Simulation summary

Within r2SCAN, intermetallic AgRh3Pt5 (Fmm2, #42) is found to have a volume of 15.0 Å³/atom. Within r2SCAN, Mg3ZnV2O8 (R-3m) is found to have a volume of 10.4 Å³/atom. intermetallic Ti2MoMn3 (P4/mmm, #123) was studied in PET-OMat-S (machine-learned potential), where its volume equals 13.2 Å³/atom. intermetallic Co2NiCuAl4 (P4mm, #99) was studied in PBEsol, where its volume equals 11.7 Å³/atom. Within PBEsol+D3(BJ), La2Bi2O4IBr3 (I4mm) (remark: doubtful: it relaxed to a cell whose proportions differ from the given one's by over 8%) is found to have a volume of 20.6 Å³/atom. BaSrPbGe (barium strontium lead germanide) (C2, #5) was studied in PBEsol, where its volume equals 33.9 Å³/atom. RhCoAs2P2 (Pc, #7) was studied in HSE06, where its volume equals 14.9 Å³/atom. In2AsSb (Pmc2_1, #26) was studied in PET-OMat-S (machine-learned potential), where its volume equals 33.0 Å³/atom. Within r2SCAN, MgHfPt2Sb2 (magnesium hafnium platinum antimonide) (I-42d, #122) is found to have a volume of 21.2 Å³/atom. TaVCSe2 (P3m1, #156) was studied in rVV10, where its volume equals 16.7 Å³/atom. Within HSE06+D3, Ag2Se3STa2O14 (Pm, #6) is found to have a volume of 14.3 Å³/atom. Within PET-MAD-S 1.6 (machine-learned potential), CsRb4F5 (C2/m) is found to have a volume of 23.2 Å³/atom. Within PBEsol, Ni2PtF8 (C2/m) (remark: not the ground state) is found to have a volume of 11.6 Å³/atom. Ga2TeSe (P2/m, #10) was studied in HSE06+D3, where its volume equals 28.2 Å³/atom. Hf2TaNbN2 (hafnium tantalum niobium nitride) (P4mm, #99) was studied in MACE-MPA-0 (machine-learned potential), where its volume equals 13.9 Å³/atom. Within SG4, intermetallic SrCa2Ga9 (R-3m, #166) is found to have a volume of 20.1 Å³/atom. Within PBEsol, intermetallic ZrIn2Al (I4/mmm, #139) is found to have a volume of 20.2 Å³/atom. intermetallic SrAgCu2 (R3m, #160) was studied in PBEsol, where its volume equals 21.1 Å³/atom. intermetallic Ag21Al2Sn (Immm, #71) was studied in PBEsol, where its volume equals 16.7 Å³/atom. Within PBEsol, intermetallic Ti2PdPt (C2/m, #12) is found to have a volume of 15.1 Å³/atom. Within PET-OMat-S (machine-learned potential), Co2Pt2Cu (Imm2) is found to have a volume of 13.2 Å³/atom. Within rev-vdW-DF2, Y2Li2I5Br3 (Cm, #8) is found to have a volume of 34.0 Å³/atom. Within SevenNet-0 (machine-learned potential), intermetallic Sc2ZrPd (P4/mmm, #123) (remark: doubtful: it relaxed to a cell whose proportions differ from the given one's by over 8%) is found to have a volume of 21.2 Å³/atom. La2Ni3PtGe4 (lanthanum nickel platinum germanide) (P-4m2, #115) was studied in SevenNet-0 (machine-learned potential), where its volume equals 17.9 Å³/atom. In2GeTe (I-42d, #122) was studied in PET-OMat-S+D3(BJ) (machine-learned potential), where its volume equals 32.9 Å³/atom. Ni2PtPdCo2Fe6 (Cm, #8) was studied in EAM (force field), where its volume equals 11.8 Å³/atom. TiFe2Zn20 (Fd-3m) was studied in r2SCAN, where its volume equals 13.8 Å³/atom. TaNb4Mo5 (P4/mmm) was studied in PBEsol, where its volume equals 16.3 Å³/atom. MgSc5N6 (magnesium scandium nitride) (C2/m, #12) was studied in r2SCAN+rVV10, where its volume equals 11.2 Å³/atom. delafossite copper(I) aluminate (R-3m, #166) was studied in HSE06, where its volume equals 10.0 Å³/atom. Experimentally, CuAlO2 (R-3m) has a volume of 10.04 Å³/atom (diffraction). CsRbIn2Br4 (cesium rubidium indium bromide) (C2, #5) was studied in PBEsol, where its volume equals 39.0 Å³/atom. intermetallic Y2Ru3Ni (R-3m, #166) was studied in PBEsol, where its volume equals 16.6 Å³/atom.